Simulation summary

## 4H-SiC, +1.5% (0001) biaxial strain
Tersoff (force field) results
volume: 10.4 Å³/atom
measured: unstrained SiC (R3m): volume 10.33 Å³/atom (diffraction)

## ZnSn2GeO4 [No. 8], -1.2% (100) biaxial strain
GGA-PBE results
volume: 16.7 Å³/atom

## TiZnTe4 [No. 10]
rVV10 results
volume: 29.4 Å³/atom

## ordered Hf1.5Ti1.5C2 [No. 156], P = 4 GPa
GGA-PBEsol results
volume: 13.2 Å³/atom

## Mg5In2 [No. 12], +1% (100) biaxial strain
GGA-PBEsol results
volume: 22.9 Å³/atom

## ZrTiMo2Si4 [Pmm2], +2% uniaxial strain along [001]
GGA-PBE results
volume: 16.0 Å³/atom

## Ge3Sc2Se3Te3 [C2/m]
SevenNet-0 (machine-learned potential) results
volume: 26.7 Å³/atom

## TaSbO5 [No. 107]
GGA-PBEsol results
volume: 18.4 Å³/atom

## MnFe6Pt [No. 123]
MACE-MPA-0 (machine-learned potential) results
volume: 12.5 Å³/atom

## Zn3In2S6 [No. 156]
PBEsol+D4 results
volume: 20.7 Å³/atom
measured: volume 22.29 Å³/atom (diffraction)

## Sr2H2ClBr [No. 99]
rev-vdW-DF2 results
volume: 20.6 Å³/atom

## Y2Zr3Al3 [No. 38], -1% (010) biaxial strain
GGA-PBE results
volume: 22.4 Å³/atom

## SnHfGe2 [No. 160]
r2SCAN meta-GGA results
volume: 28.6 Å³/atom

## BN [P-6m2], -1% biaxial strain in the (0001) plane
DFT-LDA results
volume: 8.5 Å³/atom
measured: unstrained BN (F-43m): volume 5.91 Å³/atom (diffraction)

## FePdCo2 [No. 139], -1.2% (001) biaxial strain
GGA-PBEsol results
volume: 11.7 Å³/atom

## In8Te3Se2S3 [No. 99]
GGA-PBE results
volume: 25.4 Å³/atom

## Te [C2/m]
PBE+D3(BJ) results
volume: 31.4 Å³/atom
measured: Te (P3121): volume 33.99 Å³/atom (diffraction)

## NiPt [R-3m], +1.2% uniaxial strain along [0001]
MACE-MPA-0 (machine-learned potential) results
volume: 13.7 Å³/atom

## Ga5InN6 [No. 156], +0.5% (0001) biaxial strain
GGA-PBE results
volume: 12.5 Å³/atom

## orthorhombic RuB2, under uniaxial strain of +2% in the [001] direction
r2SCAN meta-GGA results
volume: 9.1 Å³/atom
measured: unstrained RuB2 (Pmmn): volume 8.97 Å³/atom (diffraction)

## ZrTi3V2N6 [No. 25]
GFN1-xTB (tight binding) results
volume: 8.7 Å³/atom

## MnZrO3 [No. 161]
MACE-MPA-0 (machine-learned potential) results
remark: not the ground state
volume: 13.1 Å³/atom

## fcc Ca [Fm-3m], at 4 GPa
DFT-LDA results
volume: 32.1 Å³/atom
measured: Ca (Fm-3m) at ambient pressure: volume 43.93 Å³/atom (298 K, diffraction)

## Ba2HfNbO6 [No. 123]
MACE-MPA-0 (machine-learned potential) results
volume: 14.6 Å³/atom